Computed values

When ThO2 (Fm-3m) (on the r2SCAN structure) is calculated with B3LYP, the computed least direct gap is 6.58 eV. Experiment gives ThO2 (Fm-3m) a band gap of 5.75 eV.

When cubic Bi12GeO20 (I23) is calculated with HSE06+D3, the computed least direct gap is 3.98 eV.

We ran G₀W₀@HSE06 on olivine-type Tm2ZnS4 (on the r2SCAN structure) (remark: 4f levels left out) and found that its computed least direct gap is 4.25 eV. As measured, it has a band gap of 3.6 eV (olivine type).

When hexagonal yttrium orthoaluminate is calculated with GGA-PBEsol, the computed least direct gap is 3.94 eV.

When Tl3AsS4 (Pnma) (on the r2SCAN+rVV10 structure) is calculated with B3LYP (remark: it relaxed far from the starting structure), the computed least direct gap is 2.65 eV. When it is measured, the band gap is 1.8 eV.

When monoclinic lanthanum oxysulfate (C2/c) is calculated with LAK, the computed least direct gap is 5.56 eV. Experiment gives it a band gap of 5.3 eV (monoclinic).

We ran B3LYP on LiZnN (F-43m) (on the r2SCAN structure) and found that its computed least direct gap is 2.33 eV. Experiment gives it a band gap of 1.91 eV (at an unstated temperature).

When orthorhombic zinc silicon nitride (Pna21) is calculated with GGA-PBEsol, the computed least direct gap is 3.61 eV.

When hexagonal K3SmGa3B12S12I (P6322) is calculated with PBE0 (remark: 4f levels left out), the computed least direct gap is 4.15 eV. In experiments on K3SmGa3B12S12I (P6322), the optical gap is 2.35 eV (diffuse reflectance).

We ran LC-ωPBE on monoclinic potassium lead chloride (P21/c) (on the r2SCAN+rVV10 structure) (remark: it relaxed far from the starting structure) and found that its computed least direct gap is 9.60 eV. When KPb2Cl5 (P21/c) is measured, the band gap is 4.79 eV (monoclinic).

We ran r2SCANh on monticellite (CaMgSiO4) (Pnma) and found that its computed least direct gap is 6.37 eV.

We ran G₀W₀@PBE on orthorhombic bismuth thiophosphate (Ibca) (on the r2SCAN+rVV10 structure) and found that its computed least direct gap is 2.34 eV.

We ran optB86b-vdW on celestine (SrSO4) (Pnma) and found that its computed least direct gap is 6.21 eV.

When wurtzite copper hydride is calculated with HSEsol, the computed least direct gap is 2.36 eV.

We ran G₀W₀@HSE06 on Pb3Bi(PO4)3 (Cc) (on the r2SCAN structure) and found that its computed least direct gap is 6.43 eV.

When monoclinic CsLaP4O12 (P21) (on the r2SCAN structure) is calculated with G₀W₀@r2SCAN, the computed least direct gap is 9.17 eV.

We ran DD-RSH-CAM with spin-orbit coupling on Tl2Hg3Te4 (C2/c) (on the r2SCAN+rVV10 structure) and found that its computed least direct gap is 1.17 eV. Experiment gives Tl2Hg3Te4 (C2/c) an optical gap of 0.9 eV (at an unstated temperature).

When LiGaS2 (Pna21) (on the r2SCAN structure) is calculated with HISS, the computed least direct gap is 4.80 eV. Measurements on it find a band gap of 4.15 eV.

When ceria (CeO2) is calculated with BEEF-vdW, the computed least direct gap is 1.76 eV. Experiment gives it a smallest direct gap of 3.27 eV (cubic fluorite, powder, UV-vis absorption).

When tetragonal Rb2Cu2TiS4 (P42/mcm) (on the r2SCAN structure) is calculated with PBE0, the computed least direct gap is 3.73 eV.

When K2Mn(SO4)2·2H2O (P-1) (on the r2SCAN+U structure) is calculated with PBE0, the computed least direct gap is 6.85 eV.

We ran r2SCAN+D3 on livingstonite (HgSb4S8) and found that its computed least direct gap is 1.46 eV.

When orthorhombic lithium gallium selenide (Pna21) is calculated with HSE06 hybrid DFT, the computed least direct gap is 3.17 eV. In the lab, it shows a band gap of 3.34 eV (single crystal, 298 K).

When BaGa4Se7 (Pc) (on the r2SCAN+rVV10 structure) is calculated with HSE06 hybrid DFT, the computed least direct gap is 2.61 eV. Measurements on it find a band gap of 2.64 eV.

We ran evGW0 on SbSeI (Pnma) (on the r2SCAN+rVV10 structure) and found that its computed least direct gap is 2.32 eV.

When macedonite (lead titanate) is calculated with HSE06, corrected for spin-orbit coupling, the computed least direct gap is 3.73 eV.

When cubic SrTiO3 (Pm-3m) is calculated with rev-vdW-DF2, the computed least direct gap is 2.20 eV. Measurements on it find a smallest direct gap of 3.75 eV (perovskite, ellipsometry).

When α-cobalt(II) iodide is calculated with LAK, the computed least direct gap is 1.50 eV.

We ran optB88-vdW on monoclinic InSb2Se4Br (C2/m) and found that its computed least direct gap is 1.06 eV. Experimentally, InSb2Se4Br (C2/m) has a band gap of 1.35 eV (UV-vis diffuse reflectance).

When NaClO3 (P213) is calculated with r2SCAN+D4, the computed least direct gap is 6.22 eV.

We ran r2SCAN0 on Magnéli phase V5O9 and found that its computed least direct gap is 2.76 eV. In the lab, it shows a band gap of 0.2 eV.

We ran PBE0 on SbO2 (Pna21) and found that its computed least direct gap is 4.08 eV. In experiments on it, the band gap is 3.26 eV (powder, UV-vis absorption at room temperature).